Calculations on InP in P6₃mc, No. 186 (fixed InAs cell) with DFT-PBE (remark: without LO-TO splitting) yield a top zone-centre optical mode of 269 1/cm. In experiments on unstrained InP (zincblende, F-43m), the highest zone-centre phonon is 308.2 cm⁻¹ (4.2 K, quoted from earlier work).

With SevenNet-l3i5 (machine-learned potential), we obtain for Heusler LiPd₂Ge in Fm3̄m, No. 225 a compression modulus of 124 GPa.

Calculations on Ba₃Co₈B₆ in Fmmm, No. 69 with DFT-PBE yield a formation energy per atom of -0.07 eV per atom.

With DFT-PBEsol, we obtain for ordered Sc₀.₇₅Al₀.₂₅N in P6̄m2, No. 187 a compression modulus of 176 GPa.

Calculations on ordered In₀.₅Ga₀.₅As₀.₅Sb₀.₅ in R3m, No. 160 (ε_biax = -2% in the (0001) plane) with DFT-PBE yield a calculated band gap Eg of 0.00 eV.

With DFT-PBEsol, we obtain for NaMnO2 in P-1 (-3.6% biaxial strain in the (001) plane) a mean atomic volume of 10.2 Å³ per atom. As measured, unstrained NaMnO2 (C2/m) has a volume of 10.70 Å³/atom (diffraction).

Calculations on Pt3Ni3Ge2Si in Pm with PET-OMat-S (machine-learned potential) yield a formation energy per atom of -0.42 eV per atom.

Calculations on ordered In₀.₅Ga₀.₅N in Cm, No. 8 (uniaxial strain ε = -1% along [010]) with HSE06@PBE yield a calculated lowest direct bandgap of 1.323 eV. Experiment gives In0.5Ga0.5N (alloy, wurtzite, P63mc) a band gap of 1.75 eV (film, 295 K, optical absorption).

Calculations on ScCuOTe in Pmm2 with MACE-MPA-0 (machine-learned potential) (remark: doubtful: it relaxed to a cell whose proportions differ from the given one's by over 8%) yield a mean atomic volume of 18.7 Å³ per atom.

Calculations on ordered WSe₀.₅Te₁.₅ in Imm2, No. 44 (ordered, space group Imm2, 29% unlike pairs) with rev-vdW-DF2 yield a formation energy per atom of -0.16 eV per atom.

Calculations on AlGa3N4 in Cm with HSE06@PBE yield a calculated lowest direct bandgap of 3.932 eV. Experiment gives AlGa3N4 (alloy, P63mc) a band gap of 3.95 eV (film, 106 nm, 300 K, spectroscopic ellipsometry).

Calculations on CuAu-I ordered Ga₀.₅In₀.₅As in P4̄m2, No. 115 with PET-OMAD-S (machine-learned potential) yield a mean atomic volume of 25.4 Å³ per atom.

Calculations on Pb₂SnTiO₆ in P2₁/c, No. 14 with SevenNet-0+D3(BJ) (machine-learned potential) yield a mean atomic volume of 13.0 Å³ per atom.

With SevenNet-l3i5+D3(BJ) (machine-learned potential), we obtain for rock-salt SrO a compression modulus of 86 GPa. Measurements on SrO (Fm-3m) find a bulk modulus of 91.2 GPa.

With DFT (LDA), we obtain for a sheet of CdBr2 (on the lattice of CdCl2) a CBM effective mass of 0.34 m_0.

With DFT-PBE, we obtain for WCoCu in P3₁12, No. 151 a N(E) within ~0.2 eV of EF of 0.929 states/eV per atom.

With DFT-PBE, we obtain for SmFe₆S₈ in R3̄, No. 148 (remark: 4f levels left out) a calculated gap between occupied and unoccupied bands at the sampled k-points (may overestimate the band gap, reported as 0 below 0.1 eV) of 0.00 eV.

Calculations on ordered Si₀.₅Ge₀.₂₅Sn₀.₂₅ in P3m1, No. 156 with PET-OMAD-S (machine-learned potential) yield a lowest Γ-point phonon frequency excluding acoustic modes (imaginary reported as negative) of 48.13 1/cm.

Calculations on BiSb in P6₃/mmc, No. 194 with PBE+D4 yield a N(E) within ~0.2 eV of EF of 0.453 states/eV per atom, a mean Fermi speed of 7.350 10⁵ m/s and an energy relative to the P2/m phase of 67.06 meV atom⁻¹.

Calculations on Mn2SeTe in P-6m2 (+1.6% biaxial strain in the (0001) plane, other dimensions held) with DFT-PBE yield a highest spin moment of any atom of 3.940 Bohr magnetons, an energy relative to the unstrained structure of 2.880 meV atom⁻¹ and an average of the two in-plane principal stresses (tension taken as positive) of 1.781 GPa.

With MS2, we obtain for PbSnBi₂ in P3m1, No. 156 (ε_biax = +0.75% in the (0001) plane) (remark: doubtful) a mean Fermi speed of 5.800 10⁵ m/s.

Calculations on Ni₄AuCuSn₂ in R3̄m, No. 166 with MACE-MPA-0 (machine-learned potential) (remark: without LO-TO splitting) yield a top zone-centre optical mode of 188 1/cm.

Calculations on ordered Ta₀.₅Nb₀.₅C in P4/mmm, No. 123 with DFT-PBEsol yield a N(E) within ~0.4 eV of EF of 0.335 states/eV per atom.

With DFT (LDA), we obtain for ordered InP₀.₅As₀.₅ in P4̄m2, No. 115 a compression modulus of 60 GPa.